In experiments on KI (rocksalt, Fm-3m), the band gap is 6.3 eV (80 K, direct, Γ15(3/2)-Γ1 interband threshold, optical absorption).
Q: What does HSE06@PBE give for KI (Pm-3m)?
A: The calculated smallest direct gap is 4.520 eV.

Q: What does LAK give for VTi2HfO8 (P-4m2, tetragonal) (remark: doubtful: it includes the strain energy of another functional's geometry)?
A: The energy of formation is -3.3 eV per atom.

In the lab, V (Im-3m) shows a plasma energy of 5.29 eV (from infrared Drude fit, optical).
Q: What does DFT (PBEsol) give for bcc V?
A: The density of states within about 0.2 eV of the Fermi level is 1.789 states/eV per atom, the mean Fermi velocity is 3.901 10⁵ m/s, the Drude plasma energy (mean over directions) is 8.070 eV and the resistivity times mean free path, ρλ (mean over directions) is 3.497 10⁻¹⁶ Ω m².

Q: What does DFT (PBEsol) give for AuTe2I (Pmma, orthorhombic) (remark: doubtful)?
A: The density of states within about 0.2 eV of the Fermi level is 0.114 states/eV per atom.

Q: What does r2SCAN meta-GGA give for MnPtAs (P42/mmc)?
A: The density of states within about 0.2 eV of the Fermi level is 0.353 states/eV per atom, the spin polarisation near the Fermi level is -4.80 % and the largest spin moment on one atom is 4.226 μB.

Task: estimate the HSE06@PBE result for LiAsO3 (R-3c, rhombohedral).
Answer: calculated smallest direct gap 4.253 eV

Q: What does HSE06@PBE give for Al2HgSiO6 (P-3m1, trigonal)?
A: The calculated band gap is 1.8 eV.

Q: What does r2SCAN meta-GGA give for In2CuAg (Pmm2, orthorhombic) (at 16 GPa)?
A: The density of states within about 0.2 eV of the Fermi level is 0.225 states/eV per atom and the mean Fermi velocity is 10.17 10⁵ m/s.

Q: What does DFT (PBE) give for Pb2HfRuO6 (P4/mmm) (at 5 GPa)?
A: The volume is 13 Å³ per atom.

Q: What does DFT (PBE) give for TiHfSn2O6 (Fm-3m, cubic)?
A: The energy of formation is -2.3 eV per atom.

Task: estimate the r²SCAN+D3(BJ) result for Au5HCl4 (I4/mmm, tetragonal) (remark: without LO-TO splitting).
Answer: top optical phonon 226 cm⁻¹

Q: What does DFT (PBEsol) give for SnCuAg2 (P2_1/m, monoclinic) ((001) in-plane biaxial strain of +3%)?
A: The volume is 17 Å³ per atom.

Task: estimate the HSE03 result for an isolated sheet of MnSb2F12 (uniaxially strained in-plane by +0.75%, normal to a shortest lattice vector).
Answer: calculated band gap 4.4 eV

In the lab, Si0.75Ge0.25 (diamond-type random alloy, Fd-3m) shows a highest zone-centre phonon of 502 cm⁻¹ (film, 300 K, Raman scattering).
Q: What does r2SCAN meta-GGA give for GeSi3 (P3m1, trigonal) (in the unit cell of SnSi3) (remark: without LO-TO splitting)?
A: The top optical phonon is 438 cm⁻¹.

Task: estimate the PET-OMat-S (machine-learned potential) result for BaK3Se2Br (P4/mmm, tetragonal).
Answer: shear modulus (Hill average) 8.60 GPa, Young's modulus (Hill average) 22.60 GPa, elastic constant C11 43.96 GPa, elastic constant C12 9.62 GPa, elastic constant C13 6.22 GPa and elastic constant C33 50.10 GPa

Task: estimate the PBEsol+D3(BJ) result for PbCsCl2Br perovskite (P4/mmm, tetragonal).
Answer: lowest optical phonon at the zone centre (negative if imaginary) -36.19 cm⁻¹

Q: What does PET-OMat-S (machine-learned potential) give for WTa2C3 (I4/mmm, tetragonal)?
A: The volume is 11 Å³ per atom.

Q: What does r2SCAN meta-GGA give for an isolated sheet of TaFeSe4 (uniaxial strain εxx = +1.2%, x ∥ shortest lattice vector)?
A: The density of states within about 0.2 eV of the Fermi level is 0.244 states/eV per atom, the energy relative to the unstrained cell is 1.407 meV/atom and the uniaxial stress, positive in tension is 1.133 N/m.

Q: What does PBE+D3(BJ) give for Mo2W2S5Se3 (P3m1, trigonal)?
A: The volume is 18 Å³ per atom.

Q: What does rVV10 give for W3NbSe8 (P-6m2, hexagonal) ((0001) in-plane biaxial strain of +3%)?
A: The calculated band gap is 0.0 eV.

Q: What does r2SCAN meta-GGA give for AuCoMg (Amm2, orthorhombic)?
A: The net moment is 0.6 μB per atom.

Task: estimate the PET-OMat-S+D3(BJ) (machine-learned potential) result for PtTiSi (F-43m, cubic) (remark: without LO-TO splitting).
Answer: top optical phonon 305 cm⁻¹

As measured, MoN (phase not stated) has a formation enthalpy of -17 kcal/mol.
Task: estimate the PW91 result for MoN (P6_3/mmc, hexagonal) (remark: doubtful: it includes the strain energy of another functional's geometry).
Answer: energy of formation -0.4 eV per atom

Q: What does PET-OMAD-S (machine-learned potential) give for spinel Ga2MgO4 ((001) in-plane biaxial strain of -2%)?
A: The energy relative to the unstrained cell is 5.427 meV/atom and the mean in-plane stress, positive in tension is -4.197 GPa.

Task: estimate the PW91 result for Li2Si2O5 (Ccc2, orthorhombic) ((001) in-plane biaxial strain of +3%).
Answer: mean electron mass 0.56 electron masses

In the lab, MgO (Fm-3m) shows a Poisson's ratio of 0.18 (298 K). In the lab, MgO (NaCl type, Fm-3m) shows a Young's modulus of 310 GPa (polycrystal). In the lab, MgO (phase not stated) shows a shear modulus of 132 GPa (100 K, isotropic average).
Q: What does DFT (PBEsol) give for MgO (P4_2/mnm, tetragonal)?
A: The shear modulus (Hill average) is 37.16 GPa, the Young's modulus (Hill average) is 100.5 GPa, the energy relative to the wurtzite structure is 26.42 meV/atom and the Poisson's ratio (Hill average) is 0.353.

Task: estimate the LDA+U result for Cr4OS3Cl4 (Pmm2, orthorhombic).
Answer: net moment 1.0 μB per atom

Task: estimate the DFT-LDA result for TaVN2 (P3m1) (-1% biaxial strain in the (0001) plane).
Answer: density of states within about 0.2 eV of the Fermi level 0.416 states/eV per atom and mean Fermi velocity 2.479 10⁵ m/s

Task: estimate the MACE-MPA-0 (machine-learned potential) result for SnPbO3 (Pm-3m, cubic) (in the unit cell of PbTiO3) (remark: without LO-TO splitting).
Answer: top optical phonon 802 cm⁻¹

Q: What does MACE-MPA-0+D3(BJ) (machine-learned potential) give for half-Heusler TiNiGe (F-43m)?
A: The volume is 15 Å³ per atom.

Q: What does DFT (PBEsol) give for TiHfBiLiO6 (F-43m, cubic) (at 9 GPa)?
A: The volume is 12 Å³ per atom.

Task: estimate the DFT (PBE) result for Cu6PtCo (P-6m2, hexagonal) ((0001) in-plane biaxial strain of -1.5%).
Answer: net moment 0.2 μB per atom